First-principles data

AM05 gives SrAg2TeS (Cmcm) (remark: doubtful: it includes the strain energy of another functional's geometry) a formation energy of -0.7 eV per atom. HSE gives a neutral palladium monovacancy (next to 2 Nb, 8 Pd and 2 Zn) in NbPd6Zn (P4/mmm) (32-atom cell, chemical potentials of the pure elements) (remark: doubtful: it includes the strain energy of another functional's geometry) an E_form of 2.1 eV. GGA-PBEsol gives the (010) surface of SrZn2Al5 (Immm) (18.3 Å film) an E_surf of 0.9 J/m². revTPSS predicts that cadmium selenide (CdSe) (P42/mnm) (remark: doubtful: the k-mesh, or the interpolation on it, may be too coarse) has a R(589 nm) of 22.09 %, a refractive index n (λ = 589 nm) of 2.729 and an optical extinction coefficient at a wavelength of 589 nm of 0.325. Measurements on CdSe (P63mc) find a refractive index of 2.4 (at 4300 nm). LDA predicts that an indium-for-germanium substitution in CuAl2-type iron digermanide (1 out of 16) (remark: doubtful) has a total magnetic moment per cell of 9.188 Bohr magnetons. GGA-PBEsol gives a gallium-for-silicon substitution in FeCoSi (Pnma) (25% Ga doping) a DOS within ~0.4 eV of EF of 1.020 states/eV per atom, a degree of spin polarisation around EF of -36.27 %, a total magnetic moment per cell of 9.66 Bohr magnetons and a maximum site-projected spin moment of 2.211 Bohr magnetons. HSE06+D3(BJ) predicts that At2Br (C2) has a me* of 0.63 m_0. GGA-PBEsol gives a neutral Sn-on-Ru antisite in Ru3Sn2S2 (R-3m) (28-atom cell) a DOS within ~0.4 eV of EF of 0.627 states/eV per atom. r²SCAN+SOC gives the (010) face of Zr3MoC2N2 (Cm) (6.4 Å slab) (remark: doubtful: it includes the strain energy of another functional's geometry) an E_surf of 2.8 J/m². rMS-RPBEl gives Mg2IrZn2 (C2/c) (remark: doubtful: it includes the strain energy of another functional's geometry) a formation energy of -0.2 eV per atom. GGA-PBEsol predicts that the (10-10) face of Co2In3 (P-3m1) (11.3 Å slab) has a DOS within ~0.2 eV of EF of 1.042 states/eV per atom, a degree of spin polarisation around EF of -23.39 % and a maximum site-projected spin moment of 1.049 Bohr magnetons. r²SCAN gives the (110) face of FePt4Zn (P4/mmm) (7.7 Å slab) a calculated band-gap energy of 0.0 eV. HSE gives NaLiTe (Pnma) a mean atomic volume of 24 A^3/atom. When NaLiTe (Pnma) is measured, the volume is 25.07 Å³/atom (diffraction). LDA gives a neutral tellurium monovacancy (site 3 of 3) in ordered HfSe1.4Te0.6 (P3m1) (45-atom cell, chemical potentials of the pure elements) (remark: doubtful: it includes the strain energy of another functional's geometry) an E_form of 2.6 eV. r²SCAN gives Ag4Cu (Pmmm) a formation energy of 0.1 eV per atom. GGA-PBEsol predicts that ordered In0.25Al0.25Ga0.5As0.5Sb0.5 (Cm) has a speed of sound (longitudinal, polycrystalline) of 4.308 km/s, a polycrystalline shear wave velocity of 2.407 km/s and a Debye temperature from elastic wave velocities of 266.0 K. LAK predicts that the (11-20) face of Ba2TlPCl2 (P-6m2) (8.9 Å slab) (remark: doubtful: it includes the strain energy of another functional's geometry) has an E_surf of 0.4 J/m². MACE-MPA-0 (machine-learned potential) gives Hf4FeGa (P4/mcc) a mean atomic volume of 19 A^3/atom. GGA-PBEsol gives the (100) face of CaPdMnGe2 (I-4m2) (4.1 Å slab) (remark: doubtful) a degree of spin polarisation around EF of 4.38 %. r²SCAN gives the (001) face of Ra2PdO3 (Immm) (6.7 Å slab) an E_surf of 0.4 J/m². LDA gives As substituting for Nb in AlB2-type NbB2 (P6/mmm) (1 in 8) a DOS within ~0.4 eV of EF of 0.321 states/eV per atom. r²SCAN+rVV10 gives the (10-10) face of YNi4GaAl2 (R-3m) (3.5 Å slab) a work function Φ of 3.7 eV. HSE gives the (0001) face of MgGa2 (P63/mmc) (3.4 Å slab) a DOS within ~0.2 eV of EF of 1.116 states/eV per atom. BLYP predicts that Mn substituting for V in Ta2VMoC2 (P3m1) (1 in 4) (remark: doubtful: the average over energy may be far from the value at the Fermi level itself, and can even change the other way) has a DOS within ~0.4 eV of EF of 0.488 states/eV per atom. r²SCAN predicts that a neutral As vacancy (site 1 of 2) in La4BiAs2Te (P2/m) (32-atom cell, from the pure elements) has an E_form of 4.6 eV. HSE gives a neutral nitrogen monovacancy (site 4 of 7) in Hf2Zr4TiN7 (Cm) (42-atom simulation cell) a DOS within ~0.4 eV of EF of 0.297 states/eV per atom. r²SCAN gives LaAgSi (Cmcm) a DOS within ~0.4 eV of EF of 0.385 states/eV per atom, a G_Hill of 47.12 GPa, a modulus of elasticity (Hill average) of 118.3 GPa, an isotropic Poisson ratio (VRH) of 0.255, a speed of sound (longitudinal, polycrystalline) of 4.721 km/s and a polycrystalline shear wave velocity of 2.708 km/s. BEEF-vdW predicts that the (110) face of Sr3BeN2O (P4/mmm) (13.2 Å slab) has an E_vac − E_VBM of 3.1 eV. r²SCAN+rVV10 predicts that Ti2Co3NiGe4 (C222) has a DOS within ~0.4 eV of EF of 0.730 states/eV per atom. r²SCAN gives neutral molybdenum on the hafnium site in HfTiMoCo (F-43m) (32-atom cell, chemical potentials of the pure elements) an E_form of 0.0 eV. revTPSS predicts that an arsenic-for-germanium substitution in Cu5Ge (R32) (1 out of 4) has a DOS within ~0.4 eV of EF of 0.299 states/eV per atom. HISS gives the (101) face of TiRu5Si4 (P4/mmm) (8.6 Å slab) (remark: doubtful: it includes the strain energy of another functional's geometry) an E_surf of 3.0 J/m².